Computed values

Crystal & Space group & System & Functional & Remark & Result & lab value \\
\hline
TiSn3S4Te4 & C2 & - & WC & doubtful: it includes the strain energy of another functional's geometry & E$_{form}$ -0.4 eV per atom & - \\
NaZnI$_3$ & C2/m & - & HSEsol & - & calculated E$_g$ (direct) 3.498 eV; median of the optical transition energies 7.210 eV & - \\
HfSSe & C2/m & at 1.5 GPa & r2SCAN+D3(BJ) & - & distance from selenium to the furthest atom in its first coordination sphere 2.657 Å; relative volume change -4.106 % & - \\
MgHg2ZnTe4 & P-4m2 & +1% uniaxial strain along [001], other dimensions held & DD-RSH-CAM & - & calculated E$_g$ (direct) 1.262 eV & - \\
CoI$_2$ & - & two-dimensional structure & MS2 & - & calculated band gap 1.0 eV & - \\
RuAgCu2 & P2/m & +3.6% biaxial strain in the (001) plane, other dimensions held & PET-OMat-S (machine-learned potential) & - & energy relative to the unstrained structure 38.81 meV per atom; mean in-plane stress σ$_∥$ (positive = tensile) 11.27 GPa & - \\
HfPtMn & I4mm & - & LDA & doubtful: it includes the strain energy of another functional's geometry & E$_{form}$ -0.4 eV per atom & - \\
CaMgMo$_2$N$_6$ & P1 & - & r²SCAN & - & average electron effective mass 0.83 m₀ & - \\
CsCuAs & C2/m & -1.5% biaxial strain in the (100) plane, other dimensions held & HSE12s & - & average DOS within approximately ±0.2 eV of the Fermi level 0.311 states/eV per atom & - \\
Y$_2$Sc$_2$O & P4/mmm & - & MACE-MPA-0 (machine-learned potential) & - & min. optical phonon freq. at Γ (imag. as negative) 97.96 1/cm & - \\
Rb3NiO2 & P42/mnm & spins alternating (001) planes & PBEsol+U & - & magnetic moment 0.0 μB/atom & - \\
C$_4$H$_4$N$_8$O$_2$ & P2$_1$/c & - & r2SCAN+D3(BJ) & doubtful & hole eff. mass (directional harmonic avg.) 3.108 m₀ & - \\
KHgTlCl6 & P312 & - & HSE06 & - & ρ 3.860 g cm⁻³; mean nearest-neighbor separation 2.678 Å; a 6.869 Å; unit cell dimension c 6.915 Å; average distance from the K site to its 6 nearest neighbors 3.206 Å & - \\
alpha-PbO$_2$ & - & - & PET-OMat-S (machine-learned potential) & - & atomic volume 14 A^3/atom & volume = 13.49 Å³/atom (diffraction) \\
Pd$_5$PbP & P4/mmm & - & r²SCAN & - & average DOS within approximately ±0.2 eV of the Fermi level 0.399 states/eV per atom & - \\
Ba3SrZn3H14 & P31m & - & HSE06 & - & calculated E$_g$ (direct) 2.808 eV & - \\
CsLiCdSe$_2$ & Cm & - & r²SCAN & - & average electron effective mass 0.25 m₀ & - \\
C$_7$H$_3$F$_2$P & P2$_1$/m & - & rVV10 & - & polycrystalline shear modulus in the Voigt-Reuss-Hill approximation 3.38 GPa; E$_{VRH}$ 9.15 GPa; ν$_{VRH}$ 0.353 & - \\
Fr$_2$TeCl$_6$ & Fm$\bar{3}$m & +2.4% biaxial strain in the (110) plane & MGGAC & doubtful & average electron effective mass 0.92 m₀ & - \\
B1 AlN & - & -3% uniaxial strain along [110], other dimensions held & LDA & - & average electron effective mass 0.37 m₀ & - \\
VCu$_3$ & Fm$\bar{3}$m & - & PBEsol & - & atomic volume 12 A^3/atom & - \\
CH$_3$Cl$_3$Sn & Pnma & +1.2% shear strain between [001] and [010] & r2SCANh & - & calculated E$_g$ (direct) 5.032 eV & - \\
Mg$_3$Pd$_4$Ga$_2$ & P$\bar{3}$m1 & +2.4% biaxial strain in the (0001) plane & HSE06 & doubtful & energy relative to the unstrained structure 11.72 meV per atom & - \\
ScGaF$_6$ & R$\bar{3}$ & - & SevenNet-l3i5 (machine-learned potential) & - & E$_{form}$ -3.3 eV per atom & - \\
Al$_7$N$_2$P$_5$ & I$\bar{4}$m2 & - & PET-OMat-S (machine-learned potential) & - & min. optical phonon freq. at Γ (imag. as negative) 80.24 1/cm & - \\
Cs$_2$AlGaC$_4$O$_{12}$ & P$\bar{1}$ & - & DD-r2SCANH & - & calculated band gap 8.4 eV & - \\
Zr$_2$Ni$_7$ & C2/m & - & MACE-MPA-0 (machine-learned potential) & - & E$_{form}$ -0.4 eV per atom & formation enthalpy = -365.4 kJ/mol (298 K, direct synthesis calorimetry) \\
AlAsS$_2$ & P2/c & - & HSE06 & - & calculated band gap 0.0 eV & - \\
Sr$_2$AuAl & R3m & on the lattice of Sr2RhAl & r2SCAN+rVV10 & - & average DOS within approximately ±0.2 eV of the Fermi level 0.952 states/eV per atom; ⟨v$_F$⟩ 3.649 10⁵ m/s & - \\
VSTe & I212121 & - & r²SCAN & - & magnetic moment 0.3 μB/atom & - \\
Cr2Fe5Pd3 & P2/m & +2.25% shear strain between [001] and [010] & r²SCAN & doubtful: the cells may be in different spin or electronic states, so their differences needn't come from the stated change & magnetic moment 2.1 μB/atom & - \\
C$_7$H$_9$N & C2/c & at 1.5 GPa & PET-MAD-S 1.6+D3(BJ) (machine-learned potential) & - & atomic volume 8 A^3/atom & C7H9N (C2/c) at ambient pressure: volume = 9.41 Å³/atom (150 K, diffraction) \\